Task: estimate the HSE06 result for Ca8PdGe11O32 in C2/m, no. 12.
Answer: ΔEf -2.15 eV/atom

Q: What does r²SCAN give for ZrInAl2 in I4/mmm, no. 139?
A: The mean atomic volume is 19.3 Å³/atom.

Q: What does HSE06 give for ordered Mg0.75Cd0.25Te in P-43m, no. 215?
A: The calculated smallest valence-to-conduction band separation at the same k-point is 2.76 eV.
When Mg0.75Cd0.25Te (alloy, F-43m) is measured, the band gap is 2.8 eV (film).

Task: estimate the r²SCAN result for RbInMo8O16 in P-1, no. 2.
Answer: ΔEf -1.95 eV/atom

Task: estimate the r²SCAN result for LaNi2Zn3 in Pnma, no. 62.
Answer: calculated density 7.51 g/cm3, formation energy ΔEcp relative to the most competing phases 66 meV/atom, cohesive energy 3.24 eV/atom and Fermi-level density of states 0.64 per eV per atom

Q: What does r²SCAN give for Mg3(AsO4)2 in P21/c, no. 14?
A: The calculated smallest valence-to-conduction band separation at the same k-point is 4.77 eV.

Q: What does r2SCAN+U give for Ba7BiCu4Ir4O24 in P-1, no. 2?
A: The largest local moment is 1.11 μB, the saturation magnetization is 0.00 T and the energy by which FM order is favored over the best competing order is -14 meV per magnetic atom.

Task: estimate the r²SCAN result for Cu15Al16S32 in P-4, no. 81 (treated as non-magnetic).
Answer: mean atomic volume 18.6 Å³/atom

Q: What does r²SCAN give for Na2Mg5HfTa4Ru4 in P4mm, no. 99?
A: The calculated density is 7.79 g/cm3, the formation energy ΔEcp relative to the most competing phases is 30 meV/atom, the cohesive energy is 4.91 eV/atom and the Fermi-level density of states is 0.39 per eV per atom.

Task: estimate the HSE06 result for La2Mo2O9 in P1.
Answer: total magnetic moment per atom 0.00 Bohr magnetons per atom

Q: What does r2SCAN+rVV10 give for LiMg2AlTeSe3 in R-3m, no. 166?
A: The bulk modulus B0 is 40 GPa.

Task: estimate the HSE06 with spin-orbit coupling result for RbKCu2Te2 in Cm, no. 8.
Answer: ΔEg (smallest vertical gap minus band gap, HSE06 with SOC) 0.10 eV and HSE06 energy gap without minus with spin-orbit interaction 0.01 eV

Task: estimate the r²SCAN result for HgZn2Ge3I12 in P1.
Answer: mean atomic volume 39.6 Å³/atom

Q: What does r²SCAN give for a CoBO3(20-25) slab in R-3c, no. 167 (treated as non-magnetic) (remark: may be polar)?
A: The surface energy is 1.81 J/m².

Task: estimate the r²SCAN result for SiC in Pnma, no. 62 (remark: no self-trapped carrier was found).
Answer: energy gain upon hole self-trapping 0.00 eV

Task: estimate the r²SCAN result for RbF·H2O in C2/m, no. 12.
Answer: total magnetic moment per atom 0.00 Bohr magnetons per atom

Q: What does r²SCAN give for RbAgHfSeS2 in P21/m, no. 11 (elements: metals) (remark: another defect is cheaper)?
A: The energy cost of the most favourable interchange of two atoms of different species is 1.54 eV.

Q: What does a learned potential, on a structure that the potential relaxed and DFT didn't give for La2NSe in P4/nmm, no. 129?
A: The MLIP-relaxed volume (no DFT relaxation) is 23.97 Å³/atom, the MLFF formation energy E_form of the MLFF-optimised structure without DFT re-optimisation is -1.692 eV/atom and the MLIP energy above competing phases (MLIP-relaxed structure, no DFT relaxation) is 166 meV/atom.

Q: What does r²SCAN give for a BaSn(BO3)2(01-12) slab in R-3, no. 148?
A: The surface energy is 0.83 J/m².

Task: estimate the r²SCAN result for BaZrOs3PtAl3 in Pmmn, no. 59.
Answer: mean atomic volume 18.9 Å³/atom

Task: estimate the PBEsol result for ScRu4Ge2 in P42/mnm, no. 136.
Answer: rigidity modulus 70 GPa and Young's modulus of elasticity 188 GPa

Task: estimate the r2SCAN+rVV10 result for KTcO3 in Pm-3m.
Answer: bulk modulus B0 206 GPa

Task: estimate the r2SCAN+U result for La3Bi5O12 in P1.
Answer: rigidity modulus 33 GPa and Young's modulus of elasticity 82 GPa

Task: estimate the r2SCAN+rVV10 result for Ba2P2S6 in P-1 (no spin).
Answer: mean atomic volume 25.1 Å³/atom
Experiment gives Ba2P2S6 (P21/c) a volume of 25.44 Å³/atom (diffraction).